Computed values

PW91 gives a neutral Ge interstitial in ordered Sn0.25Si0.25Ge0.5 in R3m, No. 160 (relative to the pure elements, supercell of 28 atoms) (remark: doubtful: it includes the strain energy of another functional's geometry) a formation energy of 2.86 eV.
GGA-PBEsol predicts that GdFeO3-type barium zirconium sulfide has a lattice constant a of 7.082 Å, a lattice constant b of 9.934 Å, a lattice constant c of 6.949 Å, a density of 4.412 g/cm³, a mean distance to the nearest neighbour of 2.648 Å and a shortest distance between two atoms of 2.523 Å. Measurements on it find a = 7.056, b = 9.962, c = 6.996 Å (distorted perovskite (GdFeO3 type), single crystal, 100 K, Pnma setting, single-crystal X-ray diffraction, on the paper's own axes).
GGA-PBEsol predicts that a neutral Zn monovacancy (site 3 of 6) in S4SeTeZn6 in P3m1, No. 156 (supercell of 36 atoms) has a mean outward shift of the defect site's first shell of neighbours of -0.054 Å and a largest shift of a host atom of 0.225 Å.
GGA-PBEsol gives a neutral F interstitial in wurtzite GaN in P63mc (under +1% of biaxial strain in the (0001) plane, 36-atom cell, N-rich) a formation energy of 1.06 eV.
DFT-LDA gives the (001) surface of stishovite (SiO2) in P42/mnm (4.0 Å film) a surface energy of 3.48 J/m². Experiment gives SiO2 (amorphous) a mean surface energy of 0.259 J/m² (296 K, surface in air, HF solution calorimetry).
GGA-PBE predicts that a neutral Se monovacancy in ordered Zn0.5Hg0.5Se0.5Te0.5 in Pmm2, No. 25 (biaxially strained by +0.5% in the (100) plane (tetragonal {100}), cell of 32 atoms, relative to the elemental phases) has a formation energy of 1.83 eV.
rev-vdW-DF2 predicts that ordered Hf0.25Zr0.75 in P6_3/mmc, No. 194 has a density of states within about 0.4 eV of the Fermi level of 0.995 states/eV per atom.
GGA-PBE gives FeCo in Pm-3m a largest spin moment on one atom of 2.635 μB. In experiments on it, the ordered moment is 3.05 μB (ordered CsCl type, for Fe, approximate).
DFT-LDA gives the ordered BiSbTe2.5Se0.5(010) surface in Cm, No. 8 (6.4 Å slab) (remark: doubtful: it includes the strain energy of another functional's geometry) a surface energy of 0.54 J/m².
r²SCAN predicts that O3PdSr2 in Immm, No. 71 has a theoretical smallest direct gap of 0.834 eV.
PW91 predicts that the GeSi5(11-20) surface in P3m1, No. 156 (H-capped slab of thickness 5.9 Å) has an electron affinity of 3.35 eV.
DFT-LDA gives the As2Fe2K(101) surface in I4/mmm, No. 139 (3.6 Å slab) a net magnetic moment of 0.86 μB per atom.